Formula & Space group & Case & Functional & Volume [Å³/atom] & experimental value \\
\hline
FePdNi$_4$ & P-3m1, trigonal & 2 + 2 superlattice & EAM (force field) & 11.8 & - \\
beta-RbCuC$_2$ & - & - & PBEsol+D3 & 24.0 & volume = 24.47 Å³/atom (diffraction) \\
Mg$_2$GeSiN$_4$ & I-4, tetragonal & - & HSE06 & 11.1 & - \\
Ir$_4$CoPtNi$_2$ & P-4m2, tetragonal & 1 + 1 superlattice & HSE06 & 12.8 & - \\
SrPb$_2$ & P-3m1, trigonal & - & PET-OMAD-S (machine-learned potential) & 33.8 & - \\
rock-salt CdS & Fm-3m & - & CHGNet 0.3.0 (machine-learned potential) & 20.8 & CdS (F-43m): volume = 24.81 Å³/atom (diffraction) \\
MgAu$_3$ & Pmmn, orthorhombic & - & EAM (force field) & 17.9 & MgAu3 (Cmcm): volume = 16.92 Å³/atom (diffraction) \\
NiPtAu$_2$Ag$_4$ & Pm, monoclinic & 1 + 1 superlattice & MACE-MPA-0 (machine-learned potential) & 16.8 & - \\
BaSrRuNbO6 & R-3m & 2 + 2 superlattice & SevenNet-l3i5 (machine-learned potential) & 13.5 & - \\
Ni$_2$In$_3$ & P-3m1, trigonal & - & PBEsol & 17.3 & volume = 17.65 Å³/atom (diffraction) \\
IrSeF & P3m1, trigonal & - & r2SCAN+D3(BJ) & 16.6 & - \\
LaNiSiN & P4/nmm, tetragonal & - & HSE06 & 15.1 & - \\